Calculated properties

Calculations on Gd1 O6 Sb1 Ti1 (P312) with DFT (r2SCAN) yield a modulus of rigidity of 70 GPa and a Young's modulus of elasticity of 184 GPa.
Calculations on La2 O9 Si3 (P-1) with an estimate of Ce³⁺'s light (r2SCAN+U ΔSCF and a learned potential's force constants, scaled to measurement) yield an estimated Ce³⁺ 5d→4f emission energy of 3.14 eV.
Calculations on Hg2Ge2AsP3 (C2) with the study of doping limits (r2SCAN, against HSE06's band edges) yield an upper limit of the Fermi level under n-type doping, measured down from the CBM of -0.46 eV and a p-type doping limit relative to the valence band maximum of -0.02 eV.
With DFT (r2SCAN), we obtain for the (20-25) surface of PdAu6 (R-3m) a specific surface energy of 1.16 J/m2.
Calculations on the (111) surface of ScPt5Ge (P4/mmm) with DFT (r2SCAN) yield a specific surface energy of 1.94 J/m2.
Calculations on Nd1 O2 Rb1 (R-3m) with DFT (r2SCAN) yield a V/N of 18.9 Å³/atom. In the lab, Nd1 O2 Rb1 (R-3m) shows a volume of 18.70 Å³/atom (diffraction).
With r2SCAN+U, we obtain for the ilmenite-type zinc metatitanate (0001) surface an E_ads(H2O) on a metal or metalloid ion of -0.82 eV, an E_ads(NH3) on a metal or metalloid ion of -1.10 eV and an adsorption energy difference (H2O minus NH3) at a metal or metalloid cation site of 0.27 eV.
With an estimate of Ce³⁺'s light (PBEsol ΔSCF and a learned potential's force constants), we obtain for Ga2 O9 Y4 (P21/c) an estimated Stokes shift for trivalent cerium of 0.73 eV and an estimated FWHM of each of the two Ce³⁺ emission bands at 300 K of 358 meV.
Calculations on As1 Bi1 Mg2 O6 (Cmcm) with HSE06 with spin-orbit coupling where it matters, at 300 K yield an electron density-of-states effective mass (HSE06) of 2.70 mₑ.
Calculations on the pyrochlore Gd2Mo2O7 (111) surface with DFT (r2SCAN) yield a DFT-r2SCAN H2O adsorption energy of -0.84 eV, a DFT-r2SCAN NH3 adsorption energy of -0.93 eV and a r2SCAN adsorption energy difference (H2O minus NH3) of 0.095 eV.
With DFT (r2SCAN), we obtain for the Pd2 Th5 (20-1) surface (C2/c) a specific surface energy of 1.13 J/m2.
Calculations on Hf4Zr6Ga3Sb3 (P-62m) with DFT (PBEsol) yield a net magnetization of 0.00 μB per atom.